Computed values

USb2O6 (C2/m) by MACE-MPA-0+D3(BJ) (machine-learned potential) -> cell volume per atom 15.2 Å^3/atom [experiment: volume = 14.96 Å³/atom (diffraction)]
Fe2B (I4/mcm) by PET-OMat-S (machine-learned potential) -> cell volume per atom 9.0 Å^3/atom [experiment: volume = 9.24 Å³/atom (diffraction)]
ordered Sc0.5Al0.25Ga0.25N (Pm), superlattice, 3/3 stacking by r²SCAN (remark: doubtful) -> directionally averaged hole effective mass (harmonic mean) 1.837 m0
TiNb2Mo3 (Cmmm) by WC -> density of states within about 0.4 eV of the Fermi energy 1.060 states/eV per atom
ordered Mo0.5W0.5V4 (P4/n), superlattice, 2/2 stacking by GGA-PBEsol -> calculated energy band gap 0.00 eV
La2SeSF2 (P4mm), 1 + 1 superlattice by HSE -> ρ_calc 5.985 g/cm³, nearest-neighbor distance averaged over all atoms 2.729 angstrom, unit cell dimension a 4.085 angstrom, lattice parameter c 7.098 angstrom, average distance d_avg from S to the 13 nearest atoms 3.250 angstrom, average distance d_avg from Se to the 13 nearest atoms 3.261 angstrom
ordered Hf0.25Zr0.25Ti0.5N (P2/m) by r²SCAN -> average distance d_avg from Ti to the 6 nearest atoms 2.173 angstrom
Ni3GaTe2, two-dimensional crystal, 180°-twisted bilayer, Te-on-Ga stacking by HISS -> work function 4.70 eV
NiAs-type TiS by RPA@r2SCAN -> formation energy from the elements -1.62 eV per atom [experiment: formation enthalpy = -269 kJ/mol (hexagonal, 298 K)]
LaYAl2O6 (P4/mmm), superlattice, 1/1 stacking by HSE -> calculated energy band gap 4.62 eV
HfRh2AsP (P-3m1), superlattice, 2/2 stacking by PET-OMat-S (machine-learned potential) -> cell volume per atom 16.6 Å^3/atom
Be4IrAl (F-43m) by GGA-PBEsol -> bulk modulus K 190 GPa
ZnCN2 (R-3m) by HSE -> calculated energy band gap 3.46 eV [experiment: ZnCN2 (I-42d): band gap = 4.32 eV (indirect gap)]
NiZn3 (I4/mmm) by AM05 (remark: doubtful: it includes the strain energy of another functional's geometry) -> formation energy from the elements -0.18 eV per atom
WNi3 (P4/mmm) by GAM -> density of states within about 0.4 eV of the Fermi energy 1.573 states/eV per atom
ordered Ba0.5Ca0.5CuAs0.5Sb0.5 (Pmma), superlattice, 1/1 stacking by GGA-PBEsol -> formation energy from the elements -0.70 eV per atom